crystal  space group  case  expt.  method  calculated E_gap [eV]
Rb2Se3  Cmc2_1  -  -  HSE06  1.57
ordered Hg0.25Zn0.75O  Pmn2_1  -  -  DD-RSH-CAM with spin-orbit coupling  1.67
Pd2Se  Pnma  -  Pd2Se (phase not stated): band gap = 0 eV (a metal, no gap)  r2SCAN+rVV10  0.00
ordered Mg0.75Hg0.25Se  P-43m  -  -  DD-RSH-CAM with spin-orbit coupling  2.90
SnHg7Tl24Br40  I-4m2  -  -  HSEsol  2.28
Ni18MnO20  I4/mmm  -  -  r2SCAN+U  1.82
Cd3Se2S  Cc  -  -  G0W0 with spin-orbit coupling  1.81
Cu2BaO2  I4_1/amd  -  -  DD-RSH-CAM with spin-orbit coupling  3.50
W8Cu3Bi4KO32  P-1  -  -  HSE06  2.42
tetragonal dizinc titanate  -  -  Zn2TiO4 (cubic inverse spinel, Fd-3m): optical gap = 3.44 eV (direct Tauc plot, phase assigned within multiphase powder, diffuse reflectance Tauc plot)  HSE06  4.17
SnCu2Tl2Te4  Fmm2  -  -  r2SCAN+rVV10  0.24
La2Sr2O5  Cmcm  -  -  HSE06  4.48
TlMgF3 (thallium magnesium trifluoride)  P6_3/mmc  -  -  HSE06  5.82
CdCa2P2  Cmc2_1  -  optical gap = 1.98 eV (at an unstated temperature, by optical measurements)  HSE06+D3  1.88
SnZn4Cd8Mg3Te16  I-4  -  -  G0W0 with spin-orbit coupling  0.99
GeS2 (germanium(IV) sulfide)  P2_1/c  -  GeS2 (amorphous): optical gap = 3.2 eV (298 K, approximate)  HSE06  3.37
Al8Zn15CdCu8S32  I-4  -  -  B3LYP  3.07
CrUO4  Pbcn  -  -  HSE06  3.45
Pt64B  Fm-3m  nonmagnetic calculation  -  r²SCAN  0.00
PbCu2HgTeS3  Cm  -  -  HSE06  0.00
TiTl2S3  C2/c  -  -  HSE06 with spin-orbit coupling  1.35
Zr4ZnN3  P6_3/mmc  -  -  HSE06  0.00
Ti3Bi  Cmcm  -  Ti3Bi (phase not stated): band gap = 0 eV (a metal, no gap)  r²SCAN  0.00
NbCoO4  C2/m  -  -  HSE06  3.36